CuInSbO4 (Imma, No. 74) was studied in GGA-PBEsol, where its volume equals 13.4 Å³ per atom.
ordered AlAs$_{0.375}$Sb$_{0.625}$ (R3m) was studied in MACE-MPA-0 (machine-learned potential), where its elastic constant C44 equals 23.50 GPa, its Poisson's ratio (Hill average) equals 0.304, its Vickers hardness (empirical estimate) equals 3.954 GPa, its longitudinal speed of sound in a polycrystal equals 4.829 km/s, its transverse speed of sound in a polycrystal equals 2.561 km/s and its elastic Debye temperature equals 283.1 K.
ZrCo$_5$ (F$\bar{4}$3m) was studied in GGA-PBEsol, where its lattice constant a equals 6.626 Å, its density equals 8.811 g/cm³, its mean distance to the nearest neighbour equals 2.465 Å and its shortest distance from Co to another atom equals 2.324 Å.
Within MACE-MPA-0 (machine-learned potential), FeNiB$_2$ (Imma) is found to have a formation energy of -0.27 eV per atom.
Within GGA-PBEsol, TiCoCuZn (F$\bar{4}$3m) is found to have a volume of 12.4 Å³ per atom.
Within GGA-PBEsol, FeGaIn (Pmmm) (no spin) is found to have a density of states within about 0.4 eV of the Fermi level of 0.793 states/eV per atom and an energy relative to the ferromagnetic start of 0.17 meV per Fe atom.
Within r²SCAN, ReO3 (P6/mmm) is found to have a lowest optical phonon at the zone centre (negative if imaginary) of -57.68 cm⁻¹.
Within GLLB-SC, Y$_2$SnTe$_4$ (Cm) (at 1 GPa) is found to have a hole mass (harmonic mean over directions) of 0.686 m_e.
TaVAl$_6$ (Cmmm) (-1% biaxial strain in the (010) plane) was studied in PET-OMat-S (machine-learned potential), where its energy relative to the unstrained cell equals 2.958 meV/atom and its mean in-plane stress, positive in tension equals -3.179 GPa.
Within DFT-LDA, ZrRhAl$_5$ (P4/mmm) (-2.4% biaxial strain in the (100) plane) is found to have a volume of 15.8 Å³ per atom.
A 2D form of GeSb$_2$Te$_4$ (+2% uniaxial strain along a shortest lattice vector) was studied in DFT-LDA (remark: doubtful: the gap is so narrow that the bands may be inverted), where its hole mass (harmonic mean over directions) equals 0.219 m_e.
RbCd$_4$P$_2$As (R$\bar{3}$m) was studied in mBEEF, where its volume equals 26.3 Å³ per atom.
LiCd$_2$InTe$_4$ (I$\bar{4}$2m) was studied in GGA-PBEsol, where its shear modulus (Hill average) equals 11.98 GPa, its Young's modulus (Hill average) equals 32.00 GPa, its elastic constant C11 equals 41.57 GPa, its elastic constant C12 equals 26.71 GPa and its elastic constant C13 equals 27.77 GPa.
LiTlO (C2/m) was studied in HSE06+D3, where its density equals 7.754 g/cm³, its mean distance to the nearest neighbour equals 2.105 Å, its lattice constant a equals 11.51 Å, its lattice constant b equals 3.245 Å, its lattice constant c equals 5.590 Å and its β of the conventional cell equals 111.1 °.
Within revPBE0, Sc$_5$AgS$_8$ (F$\bar{4}$3m) is found to have a calculated band gap of 3.20 eV.
NaTaF6 (P42/mcm) (+2.25% shear strain between [001] and [110]) was studied in GGA-PBEsol, where its calculated smallest direct gap equals 6.285 eV.
PtS (P42/mmc) (-0.75% biaxial strain in the (001) plane) was studied in GGA-PBEsol (remark: without LO-TO splitting), where its highest zone-center phonon frequency equals 479 cm⁻¹.
Within GGA-PBEsol, ordered Zr$_{0.5}$Ti$_{1.5}$N (Imma) is found to have a formation energy of -1.43 eV per atom.
NaSnBr3 (No. 1) (Cm ordering, 14% unlike pairs) was studied in rev-vdW-DF2, where its density equals 4.171 g/cm³ and its mean distance to the nearest neighbour equals 2.918 Å.
Within GGA-PBEsol, Ca$_2$PdZn$_2$ (Immm) is found to have a calculated band gap of 0.00 eV.
VZnGa (P6$_3$/mmc) (at 1.5 GPa) was studied in PBEsol+D3(BJ)-ATM, where its density of states within about 0.2 eV of the Fermi level equals 0.607 states/eV per atom, its spin polarisation near the Fermi level equals 42.12 %, its largest spin moment on one atom equals 0.913 μB, its magnetocrystalline anisotropy (positive for an easy axis) equals -0.065 meV/atom, its magnetocrystalline anisotropy per volume (positive for an easy axis) equals -0.792 MJ/m³ and its orbital moment of the most magnetic element equals -0.014 μB.
Gd$_6$CoPt$_7$ (R$\bar{3}$) was studied in PBE+U, where its largest spin moment on one atom equals 6.920 μB.
Within GGA-PBEsol, Ca$_2$NiCd$_3$Ga$_4$ (P$\bar{4}$m2) is found to have a volume of 20.4 Å³ per atom.
KTlI$_2$ (R$\bar{3}$m) (at 8 GPa) was studied in N12, where its calculated band gap equals 2.49 eV.
Within r²SCAN, ordered Cd$_{0.5}$Zn$_{0.5}$Te (Pna2$_1$) (-3.6% uniaxial strain along [001], other dimensions held) is found to have a mean distance to the nearest neighbour of 2.658 Å, a shortest distance from Cd to its first shell of neighbours of 2.797 Å and a longest distance from Cd to its first shell of neighbours of 2.812 Å.
Within GGA-PBEsol, RhCo$_2$Ni (Pmm2) (-0.75% biaxial strain in the (001) plane) is found to have a density of states within about 0.2 eV of the Fermi level of 1.005 states/eV per atom, a mean Fermi velocity of 2.831 10⁵ m/s, a spin polarisation near the Fermi level of -31.73 %, a largest spin moment on one atom of 1.742 μB, an orbital moment of the most magnetic element of 0.070 μB and an energy relative to the unstrained cell of 1.944 meV/atom.
Within DFT-LDA, Cs$_2$Au$_2$HfSe$_4$ (C222) is found to have a hole mass (harmonic mean over directions) of 0.650 m_e.
WTiSn2Se8 (C2/m) was studied in GGA-PBEsol, where its formation energy equals -0.49 eV per atom.
Within PET-OMAD-S (machine-learned potential), eta-AuSn$_4$ (Ccce) is found to have a volume of 24.8 Å³ per atom. In experiments on AuSn4 (Aea2), the volume is 24.84 Å³/atom (diffraction).
In$_9$SnBi$_2$ (P4/mmm) (-0.5% biaxial strain in the (001) plane) was studied in DFT-LDA, where its density of states within about 0.4 eV of the Fermi level equals 0.492 states/eV per atom.
Within MS-B86bl, Ti$_2$Cr$_3$ (I4/mmm) is found to have a density of states within about 0.2 eV of the Fermi level of 1.394 states/eV per atom.
Au2In2Sb (P-3m1) was studied in vdW-DF3-opt1, where its volume equals 23.9 Å³ per atom.